Sr2HfSnO6 [I4/m], (100) surface, 11.3 Å film
functional: hybrid DFT (HSE06)
calculated energy gap: 4.44 eV

zinc-blende ZnO
functional: HSE06@PBE
calculated energy gap: 2.37 eV
measured: band gap = 3.27 eV (zinc blende)

SnO [Pmn2₁]
functional: optB86b-vdW
calculated energy gap: 1.30 eV
measured: SnO (P4/nmm): band gap = 0.7 eV

Sn₃S₂Se₃Te, sheet
functional: hybrid DFT (HSE06)
calculated energy gap: 0.62 eV

monoclinic CoGe(110) surface, 7.1 Å thin film
functional: RPBE
calculated energy gap: 0.00 eV
measured: bulk CoGe (P213): band gap = 0 eV (metallic, no gap)

TiWCu₂ [P4mm]
functional: DFT (PBE)
calculated energy gap: 0.00 eV

VSe₂ [P3̄m1]
functional: PBE+D3(BJ)
calculated energy gap: 0.00 eV

LiAu3, (111) film, about 9 Å thick, with Hg for the outermost Au
functional: DFT (PBEsol)
calculated energy gap: 0.00 eV

CdZn₂Se₃(010) surface [Imm2], 18.7 Å thin film
functional: PBE0@PBE
calculated energy gap: 2.69 eV

MnCoP [P6̄2m]
functional: DFT (PBE)
calculated energy gap: 0.00 eV

In₂NAs(100) surface [Pmn2₁], 5.8 Å thin film
functional: hybrid DFT (HSE06)
calculated energy gap: 1.35 eV

Pb3GeSe4 [I4/mmm]
functional: B3LYP
calculated energy gap: 1.30 eV

WC-type ZrS
functional: DFT-LDA
calculated energy gap: 0.00 eV
measured: ZrS (NaCl type, Fm-3m): band gap = 0 eV (a metal, no gap)

ZrO₂(100) surface [Pca2₁], 5.3 Å thin film
functional: HSE06@PBE
calculated energy gap: 5.65 eV
measured: ZrO2 (phase not stated): band gap = 5.8 eV (gate oxide)

Li2TaNbO6 [R-3]
functional: HSE06@PBE
calculated energy gap: 4.73 eV

Ga₃AlN₄ [Pmc2₁]
functional: DFT (PBE)
calculated energy gap: 2.22 eV
measured: Al0.25Ga0.75N (alloy): optical gap = 4.2 eV (film, nanostructure, 10 K, approximate absorption edge, waveguide layer in GaN quantum dot heterostructure, photoluminescence excitation)

CsGaS2-mC16 [C2/c], (001) surface, 5.5 Å film
functional: hybrid DFT (HSE06)
calculated energy gap: 3.80 eV

Rb2SnO2 [P212121]
functional: r2SCAN+D3(BJ)
calculated energy gap: 2.58 eV

rock-salt SnSe [Fm-3m], (110) surface, 6.3 Å film
functional: r2SCAN+rVV10
calculated energy gap: 0.00 eV
measured: bulk SnSe (Pnma): band gap = 0.85 eV (300 K, infrared absorption edge)

tetradymite-type Sb2SeTe2 [R-3m], sheet, 2 layers
functional: HSEsol
calculated energy gap: 0.58 eV
measured: bulk Sb2SeTe2 (R-3m): band gap = 0.34 eV (296 K, optical transmission)

MnReGe₂ [P2₁]
functional: DFT (r2SCAN)
calculated energy gap: 0.00 eV

zinc-blende GaN [F4̄3m]
functional: DFT (PBEsol)
calculated energy gap: 1.73 eV
measured: band gap = 3.3 eV (zincblende, extrapolated to 0 K)

Ti₂CN(010) surface [Cmmm], 17.0 Å thin film
functional: DFT (r2SCAN)
calculated energy gap: 0.00 eV

CaCo₂P₂ [I4/mmm]
functional: DFT (PBEsol)
calculated energy gap: 0.00 eV